Within PBE0-1/3, neutral Cu_Li in LiSr2CuO4 [P4/mmm] (32-atom cell) (remark: doubtful: the run may have ended in a false, metastable or unconverged electronic or spin state) is found to have a calculated gap between the highest occupied and lowest unoccupied levels of 0.000 eV, a cell spin magnetic moment of 0.000 Bohr magnetons and a maximum spin magnetic moment on a single atom of 0.000 Bohr magnetons. A neutral S interstitial in Sb2STe2 [Cm] (30-atom cell) was studied in HSE06+D3(BJ), where its calculated gap between the highest occupied and lowest unoccupied levels equals 0.184 eV. ordered Si0.5Ge0.25Sn0.25 [Ama2] was studied in DFT-HSE06, where its calculated gap between the highest occupied and lowest unoccupied levels equals 0.049 eV. Within DFT-HSE06, melilite-type Ba2CuGe2O7 is found to have a calculated gap between the highest occupied and lowest unoccupied levels of 3.644 eV and a maximum spin magnetic moment on a single atom of 0.778 Bohr magnetons. Neutral Hf_Pt in Hf2Pt2AlSb [Fdd2] (24-atom cell) was studied in GAM, where its calculated gap between the highest occupied and lowest unoccupied levels equals 0.000 eV. Neutral V_Mo (site 2 of 2) in ordered W0.25Mo0.75S2 [P-6m2] (48-atom cell) was studied in rev-vdW-DF2 (remark: doubtful: the moment doesn't fit the electron count, so bands are partly filled on this k-mesh), where its calculated gap between the highest occupied and lowest unoccupied levels equals 0.000 eV. Within DD-r2SCANH, Si_O (site 5 of 5) in yttrium oxyorthogermanate [C2/c] (1 in 20) is found to have a calculated gap between the highest occupied and lowest unoccupied levels of 3.080 eV. Within DD-r2SCANH, a neutral Re vacancy in KReO4 [I41/a] (24-atom cell) is found to have a calculated gap between the highest occupied and lowest unoccupied levels of 2.401 eV, a cell spin magnetic moment of 3 Bohr magnetons and a maximum spin magnetic moment on a single atom of 0.731 Bohr magnetons. Within DFT-PBEsol, neutral V_Os in OsGa2 [Fddd] (36-atom cell) is found to have a calculated gap between the highest occupied and lowest unoccupied levels of 0.000 eV. Pb_Ge (site 3 of 3) in K2Cu3Ge5O14 [P-1] (1 in 5) was studied in DFT-HSE06, where its calculated gap between the highest occupied and lowest unoccupied levels equals 2.484 eV, its cell spin magnetic moment equals 3 Bohr magnetons and its maximum spin magnetic moment on a single atom equals 0.756 Bohr magnetons. I substituting for Te in CdHg3Se3Te [R3m] (1 in 4) was studied in DFT-r2SCAN, where its calculated gap between the highest occupied and lowest unoccupied levels equals 0.000 eV. Within HLE16, Ga substituting for Si (site 1 of 2) in MgBeSi2P4 [I-4] (1 in 10) is found to have a calculated gap between the highest occupied and lowest unoccupied levels of 0.000 eV. Neutral Sb_i in LiMnSb [P4/nmm] (24-atom cell) was studied in DFT-HSE06, where its calculated gap between the highest occupied and lowest unoccupied levels equals 0.000 eV and its maximum spin magnetic moment on a single atom equals 4.335 Bohr magnetons. Br_O (site 2 of 5) in Li4MoO5 [P-1] (1 in 20) was studied in DFT-HSE06, where its calculated gap between the highest occupied and lowest unoccupied levels equals 2.298 eV and its cell spin magnetic moment equals 1 Bohr magnetons. A neutral As vacancy (site 3 of 5) in InGa2B2As5 [Cm] (30-atom cell) was studied in DFT-r2SCAN, where its calculated gap between the highest occupied and lowest unoccupied levels equals 0.000 eV. Sn_In (site 1 of 5) in In5AlAs2Sb4 [Pm] (1 in 10) was studied in DFT-HSE06, where its calculated gap between the highest occupied and lowest unoccupied levels equals 0.000 eV. Within r2SCAN+rVV10, Cu_Pd in Mg2PdO4 [Cmmm] (1 in 4) is found to have a calculated gap between the highest occupied and lowest unoccupied levels of 0.457 eV. Hf substituting for U in U3O8 [P-62m] (11.1% Hf) was studied in DFT-HSE06, where its calculated gap between the highest occupied and lowest unoccupied levels equals 2.598 eV, its cell spin magnetic moment equals 4 Bohr magnetons and its maximum spin magnetic moment on a single atom equals 0.839 Bohr magnetons. Within DFT (LDA), a neutral As interstitial in Ga2PAs [P1] (32-atom cell) is found to have a calculated gap between the highest occupied and lowest unoccupied levels of 0.000 eV and a calculated largest gap near EF of 0.237 eV. Experiment gives undoped Ga2PAs (alloy, F-43m) a band gap of 2.0 eV (300 K). Te_Br in YClBr2 [C2/m] (1 in 16) was studied in RS-DDH, where its calculated gap between the highest occupied and lowest unoccupied levels equals 3.143 eV, its cell spin magnetic moment equals 1 Bohr magnetons and its maximum spin magnetic moment on a single atom equals 0.638 Bohr magnetons. FeAl2 [Fddd] was studied in DFT-PBEsol, where its calculated gap between the highest occupied and lowest unoccupied levels equals 0.174 eV. Within OFR2, C substituting for N (site 3 of 4) in Ta2Nb5N7 [P-6m2] (14.3% C) is found to have a calculated gap between the highest occupied and lowest unoccupied levels of 0.000 eV. Mn_Sb (site 4 of 4) in Sb4Te3 [C2/m] (1 in 24) was studied in MS-B86bl (remark: doubtful: the moment doesn't fit the electron count, so bands are partly filled on this k-mesh), where its calculated gap between the highest occupied and lowest unoccupied levels equals 0.000 eV. Within DSH, Se substituting for O (site 2 of 2) in AuPO4 [C2/c] (12.5% Se) is found to have a calculated gap between the highest occupied and lowest unoccupied levels of 3.503 eV.